Simulation summary

NbZrCGe in P$\bar{3}$m1, trigonal
functional: r2SCAN+D3(BJ)-ATM
formation energy per atom: -0.8 eV atom⁻¹

RbIO$_3$ in R3m, rhombohedral, on the lattice of KIO3
functional: DFT (r2SCAN)
average distance from each atom to its closest neighbor: 2.064 Å
average distance from the Rb site to its 6 nearest neighbors: 3.110 Å

NiCo$_2$FeN in P4/mmm, tetragonal
functional: r2SCAN+rVV10
magnetization M: 1.3 μB/atom

Sc$_4$P$_3$S in Pm$\bar{3}$m, cubic
functional: DFT (LDA)
formation energy per atom: -1.8 eV atom⁻¹

GaAl$_4$P$_3$Se$_3$ in Pmm2, orthorhombic
functional: SCAN+rVV10
calculated direct band gap: 1.401 eV

Ti2Zr2N in P4/mmm
functional: optPBE-vdW
mean atomic volume: 17 Å3/atom

Ag$_5$Sr in P6/mmm, hexagonal, on the lattice of SrMg5
functional: hybrid DFT (HSE06)
remark: without LO-TO splitting
highest Γ-point phonon frequency: 82 1/cm

BaLi$_2$Te$_2$ in I4/mmm, tetragonal
functional: DFT (r2SCAN)
mean atomic volume: 29 Å3/atom

B2S3 in Cmc21, +1% uniaxial strain along [100], other dimensions held
functional: r2SCAN+D3(BJ)
static dielectric constant κ: 8

ZrTe$_2$ in P2$_1$/m, monoclinic
functional: hybrid DFT (HSE06)
calculated energy band gap: 0.4 eV

ordered Si$_{0.5}$Ge$_{0.1}$Sn$_{0.4}$ in I$\bar{4}$m2, tetragonal
functional: PBEsol+D3(BJ)
B$_0$: 68 GPa

Hf$_3$S$_3$Se$_2$Te in Cm, monoclinic
functional: r2SCAN+D3(BJ)
average bond length from Hf to its 6 closest atoms: 2.640 Å

Sr$_4$GeS$_5$ in I4, tetragonal, at 2 GPa
functional: HSE12s
calculated energy band gap: 2.9 eV

K2NiF4-type Ca$_2$SiO$_4$
functional: RS-DDH
calculated energy band gap: 7.0 eV

SrNiSi2 in R-3m
functional: MACE-MPA-0 (machine-learned potential)
frequency of the lowest Γ-point optical mode (negative values denote imaginary frequencies): 123.7 1/cm

B1 MgSe, -3% uniaxial strain along [111], other dimensions held
functional: PBEsol+D3
E$_{strain}$: 7.805 meV atom⁻¹
axial stress under uniaxial loading (tensile positive): -4.059 GPa

Zn4SSeTe2 in P-42m, No. 111
functional: DFT (PBEsol)
mean atomic volume: 24 Å3/atom

ZrMnCoGe in F-43m, -1.5% biaxial strain in the (001) plane
functional: B3LYP+SOC
calculated energy band gap: 1.4 eV

AgZnPd$_{10}$ in C2/m, monoclinic
functional: DFT (PBEsol)
remark: without LO-TO splitting
highest Γ-point phonon frequency: 231 1/cm

4H-Ge in P63/mmc, +3.6% biaxial strain in the (11-20) plane
functional: PET-MAD-S 1.6 (machine-learned potential)
E$_{strain}$: 22.72 meV atom⁻¹
mean in-plane stress (negative in compression): 4.258 GPa

SnAu$_2$Sb in R$\bar{3}$m, rhombohedral, +1.5% biaxial strain in the (11-20) plane
functional: DFT (PBEsol)
remark: without LO-TO splitting
highest Γ-point phonon frequency: 124 1/cm

CuBa$_2$O$_2$Br in R$\bar{3}$m, rhombohedral
functional: DFT (PBEsol)
calculated direct band gap: 2.243 eV

Mo$_3$V in Fm$\bar{3}$m, cubic
functional: DFT (PBEsol)
mean atomic volume: 15 Å3/atom

TaNbCuAl3 in R3m, [1-100] axis strained uniaxially by +1%
functional: DFT (r2SCAN)
mean atomic volume: 15 Å3/atom

Al$_3$PtNb$_2$ in Cmmm, orthorhombic
functional: TM
density of states within about 0.2 eV of the Fermi energy: 0.346 states/eV per atom

ordered CaSe$_{0.5}$Te$_{0.5}$ in P4/mmm, tetragonal
functional: PET-OMat-S (machine-learned potential)
mean atomic volume: 30 Å3/atom

NbIn$_6$SbTe$_4$ in C2/m, monoclinic
functional: DFT (PBEsol)
frequency of the lowest Γ-point optical mode (negative values denote imaginary frequencies): -118.9 1/cm

rock-salt SrSe in Fm$\bar{3}$m, cubic, -1.2% biaxial strain in the (001) plane
functional: r2SCAN+D3(BJ)
mean atomic volume: 30 Å3/atom
measured: unstrained SrSe (Fm-3m): volume = 30.23 Å³/atom (diffraction)

PtRh$_2$W$_3$ in P3m1, trigonal
functional: SevenNet-l3i5 (machine-learned potential)
remark: without LO-TO splitting
highest Γ-point phonon frequency: 207 1/cm

CdCaH$_2$O$_2$F$_2$ in Pm, monoclinic
functional: DFT (PBEsol)
mean atomic volume: 12 Å3/atom

SnIn$_2$SrO$_6$ in R$\bar{3}$, rhombohedral
functional: DFT (r2SCAN)
cell length a: 5.532 Å
lattice parameter c: 17.63 Å
theoretical density: 5.671 g/cm3
average distance from each atom to its closest neighbor: 2.145 Å
average bond length from In to its 6 closest atoms: 2.202 Å

AgRb$_5$O$_2$Te in P4/mmm, tetragonal
functional: LAK
calculated energy band gap: 1.3 eV